{"compound": "orthorhombic HfO8Sn2Zr", "space_group": "#47", "method": "MACE-MPA-0 (machine-learned potential)", "remark": "without LO-TO splitting", "maximum zone-center phonon frequency (no LO-TO splitting) [1/cm]": 740}
{"compound": "monoclinic Fe3Ge2Si10Zr3", "space_group": "#3", "method": "PBE", "mean atomic volume [A^3/atom]": 14.7}
{"compound": "monoclinic Ge7Se8Sn", "space_group": "#8", "method": "r2SCAN", "electron effective mass [mₑ]": 0.23}
{"compound": "monoclinic B2Eu3Se6", "space_group": "#15", "method": "PBE+U", "mean atomic volume [A^3/atom]": 26.6}
{"compound": "monoclinic Se4SnTa", "space_group": "#10", "system": "+3% axial strain in the [001] direction", "method": "r2SCAN", "DOS(E_F) [states/eV per atom]": 0.473}
{"compound": "orthorhombic NiSi", "space_group": "#59", "system": "+2.4% axial strain in the [010] direction", "method": "PET-OMat-S (machine-learned potential)", "remark": "without LO-TO splitting", "maximum zone-center phonon frequency (no LO-TO splitting) [1/cm]": 406, "experiment": "NiSi (Pnma): highest zone-centre phonon = 398 cm⁻¹ (film, Raman scattering at room temperature)"}
{"compound": "C15 HfZn2", "space_group": "Fd-3m", "method": "PBEsol", "density [g/cm3]": 10.86, "average nearest-neighbour interatomic distance [angstrom]": 2.704, "length of lattice vector a [angstrom]": 7.232, "average of the 16 shortest interatomic distances from the Hf site [angstrom]": 3.032, "experiment": "a = 7.32 Å (experimental value quoted from Drašner and Blažina)"}
{"compound": "TaNb2WCo8", "space_group": "R3m", "system": "no spin", "method": "PBE", "electronic DOS in a window of about ±0.4 eV centered on the Fermi energy [states/eV per atom]": 1.581, "relative energy (reference: run with ferromagnetic initial moments) [meV per Co atom]": 1.60}
{"compound": "TiAl3-type Ga3Ta", "system": "under biaxial strain of +1% in the (001) plane", "method": "PBEsol", "length of lattice vector a [angstrom]": 3.830, "lattice constant c [angstrom]": 8.613, "density [g/cm3]": 10.25, "average nearest-neighbour interatomic distance [angstrom]": 2.708, "shortest Ga–X distance (X in the first shell) [angstrom]": 2.708, "longest Ga–neighbour distance in the first coordination sphere [angstrom]": 2.882, "experiment": "unstrained Ga3Ta (I4/mmm): a = 3.79, c = 8.94 Å (diffraction)"}
{"compound": "W2S3Se", "space_group": "P3m1", "system": "+2.4% biaxial strain in the (0001) plane", "method": "PBE+D3(BJ)", "remark": "without LO-TO splitting", "maximum zone-center phonon frequency (no LO-TO splitting) [1/cm]": 418}
{"compound": "monoclinic Ga5InS2Se4", "space_group": "#8", "system": "under biaxial strain of +1.2% in the (100) plane", "method": "PBE+D3(BJ)", "longest In–neighbour distance in the first coordination sphere [angstrom]": 2.638, "lattice strain perpendicular to the (100) planes [%]": -1.333}
{"compound": "SSe3W2", "system": "2D form, uniaxial strain of +2% in the sheet plane, transverse to the shortest primitive vector", "method": "SCAN", "calculated bandgap energy [eV]": 1.58}
{"compound": "GeSi", "space_group": "Fm-3m", "method": "LDA", "electronic DOS in a window of about ±0.2 eV centered on the Fermi energy [states/eV per atom]": 0.423, "mean Fermi speed [10⁵ m/s]": 14.09, "G_VRH [GPa]": 32.55, "Young's modulus E in the Hill approximation [GPa]": 87.52, "second-order elastic constant C11 [GPa]": 192.8, "second-order elastic constant C12 [GPa]": 44.25}
{"compound": "GaInO3 II", "system": "+1.5% axial strain in the [0001] direction", "method": "LDA", "electron effective mass [mₑ]": 0.19}
{"compound": "hexagonal AlNi", "space_group": "#187", "method": "MACE-MPA-0 (machine-learned potential)", "enthalpy of formation [eV per atom]": -0.45, "experiment": "AlNi (Pm-3m): formation enthalpy = -120 kJ/mol (thermochemical measurement)"}
{"compound": "Cs2InFeF6", "space_group": "Fm-3m", "method": "r2SCAN", "maximum atom-resolved spin moment [μB]": 4.250}
{"compound": "monoclinic CrNa2O9Ti3", "space_group": "#12", "method": "PBE+U", "length of lattice vector a [angstrom]": 17.46, "b-axis length [angstrom]": 3.727, "lattice constant c [angstrom]": 12.18, "lattice angle β of the conventional cell [°]": 107.0}
{"compound": "rock-salt NZr", "method": "LAK", "DOS(E_F) [states/eV per atom]": 0.341, "mean Fermi speed [10⁵ m/s]": 10.17}
{"compound": "stannite-type Cu2GeTe4Zn", "system": "at p = 4 GPa", "method": "PBEsol", "mean atomic volume [A^3/atom]": 25.1}
{"compound": "monoclinic Al2GaInSb4", "space_group": "#6", "method": "PBE+D4", "mean atomic volume [A^3/atom]": 30.5}
{"compound": "monoclinic Hf3O8Si", "space_group": "#12", "system": "under biaxial strain of +2% in the (010) plane", "method": "MACE-MPA-0 (machine-learned potential)", "E_strained − E_unstrained [meV/atom]": 9.129, "avg. in-plane stress (+ = tension) [GPa]": 6.216}
{"compound": "Al5P2As2Sb", "space_group": "Imm2", "method": "SevenNet-l3i5+D3(BJ) (machine-learned potential)", "compression modulus [GPa]": 72}
{"compound": "cubic O2Ti", "space_group": "#227", "method": "PBE", "calculated bandgap energy [eV]": 3.38, "experiment": "O2Ti (phase not stated): band gap = 3.0 eV (bulk)"}
{"compound": "CdSnO3", "space_group": "R32", "system": "-3% biaxial strain in the (0001) plane", "method": "PBEsol", "lattice strain perpendicular to the (0001) planes [%]": 3.231}